AsCaCdCl in P-6m2 by LDA → volume 26.6 Å³/atom
magnesium zinc selenide (MgZnSe2) in P-4m2 by PBE → lowest optical phonon at the zone centre (negative if imaginary) 72.27 cm⁻¹
palladium nickel germanide (PdNiGe2) in Pmc21, -1.5% (001) biaxial strain by PBEsol → density of states within about 0.2 eV of the Fermi level 0.297 states/eV per atom, energy relative to the unstrained cell 3.684 meV/atom, mean in-plane stress, positive in tension -2.381 GPa
trigonal cesium antimony chloride in P321, pressure: 8 GPa by PBEsol → hole mass (harmonic mean over directions) 0.719 m_e
tin niobium sulfide (SnNb2S6) in P-3m1 by PBE+D3(BJ) → elastic constant C33 48.83 GPa, elastic constant C44 16.81 GPa
RuMoCN in P-6m2, at 2 GPa by PBE → density of states within about 0.2 eV of the Fermi level 0.684 states/eV per atom
In4SSe3 in P3m1, uniaxial strain ∥ [1-100]: +0.5% by PBE+D3(BJ) → mean transverse strain -0.140 %
lithium palladium oxide (Li2PdO2) in Immm, uniaxial strain ∥ [010]: -1.5% by r2SCAN+rVV10 → calculated smallest direct gap 2.123 eV
Ni3Cu3Sn2 intermetallic in Pmm2, pressure: 2 GPa by PBE → longest distance from Sn to its first shell of neighbours 2.741 Å, change in volume -1.403 %
silicon diselenide (SiSe2) in Ibam, uniaxial strain ∥ [001]: -2.4% by PBE+D3(BJ) → hole mass (harmonic mean over directions) 1.202 m_e, energy relative to the unstrained cell 4.546 meV/atom, uniaxial stress, positive in tension -2.054 GPa
HZO (HfZrO4) in P-4m2, +2.4% (001) biaxial strain by PBE → lattice constant a 3.698 Å, lattice constant c 5.218 Å, density 7.765 g/cm³, mean distance to the nearest neighbour 2.099 Å, shortest distance from Zr to its first shell of neighbours 2.102 Å, longest distance from Zr to its first shell of neighbours 2.102 Å
NiCoPd intermetallic in P3m1 by SevenNet-0 (machine-learned potential) → lowest optical phonon at the zone centre (negative if imaginary) 73.32 cm⁻¹
hafnium zirconium platinum phosphide (HfZrPtP) in P21/m, constrained to the HfZrNiP lattice by PBE → mean distance to the nearest neighbour 2.526 Å, mean distance from the Pt site to its 2 nearest neighbours 2.444 Å
zirconium (Zr) in Fm-3m by MEAM (force field) → volume 23.3 Å³/atom [measured: Zr (Im-3m): volume = 23.72 Å³/atom (diffraction)]
yttrium scandium gallium nitride (YSc6GaN8) in Pm by SevenNet-l3i5 (machine-learned potential) → volume 11.8 Å³/atom
CoCuAl in P3m1 by SCAN → density of states within about 0.2 eV of the Fermi level 0.462 states/eV per atom, mean Fermi velocity 4.367 10⁵ m/s, spin polarisation near the Fermi level -13.30 %, largest spin moment on one atom 1.554 μB
lithium barium gallium fluoride (LiBaGaF6) in P-31m by PBE → density 3.853 g/cm³, mean distance to the nearest neighbour 2.051 Å, lattice constant a 5.325 Å, lattice constant c 11.51 Å
TaSnSe4 in P-6m2 by LDA (VWN) → density of states within about 0.2 eV of the Fermi level 0.538 states/eV per atom
ZrTi2Nb2N5 in R3m, +3% shear strain between [0001] and [1-100] by PBEsol → calculated band gap 0.00 eV
hafnium zirconium oxide (HfZr3O8) in Pmm2 by LDA → calculated smallest direct gap 4.178 eV
lanthanum titanium tantalum oxide (LaTi2TaO8) in I-4m2 by revPBE → formation energy -2.99 eV/atom
Li2MnFeO4 in P2, -1.5% biaxial strain in the (001) plane, other dimensions held by PBE (remark: doubtful) → longest distance from O to its first shell of neighbours 2.208 Å
scheelite-type sodium perrhenate, +2.4% (001) biaxial strain by PBEsol → static dielectric constant 8.4
cesium lanthanum molybdenum oxide (CsLaMoO5) in P4/nmm by revTPSS → calculated band gap 3.16 eV